Simulation summary

Compound	Symmetry	System	experiment	Functional	Remark	Result
orthorhombic Mg3Hf2ZrIr3In3	Imm2, orthorhombic	-	-	r²SCAN	-	highest Γ-point phonon frequency of the simulation cell 309.5 cm-1; mixing energy relative to MgZrIrIn and MgHfIrIn in the F-43m structure -0.415 meV/atom
L12 Ni3Co	-	biaxial ε_∥ = +1.6%, (001) plane	-	GGA-PBEsol	without LO-TO splitting	highest optical phonon frequency at Γ 287 cm-1
La6MnZnN2	I4/mmm	-	-	GGA-PBEsol	-	ν_H 0.271; longitudinal sound velocity v_l (polycrystalline) 3.763 km s⁻¹; polycrystalline transverse sound velocity 2.110 km s⁻¹; elastic Debye temperature θ_D 245.2 K
monoclinic Bi2Sb2SeSTe4	P2/m, monoclinic	-	-	DFT-LDA	-	lowest optical phonon frequency at Γ (imaginary shown as negative) 44.37 cm-1
Mg2PtCu	Fm-3m	-	-	EAM (force field)	-	volume per atom 17.5 Å^3/atom
m-ZrO2	-	P = 15 GPa	ZrO2 (monoclinic, P21/c) at ambient pressure: smallest direct gap = 5.3 eV (electron energy loss spectroscopy)	HSE	-	calculated direct gap E_g,dir 5.931 eV
CaMgGa3	I-4m2	-	-	HSE12	-	calculated band-gap energy 0.00 eV
hexagonal Nb2ZnC	P63/mmc, hexagonal	-	-	HSE	-	formation energy per atom -0.50 eV/atom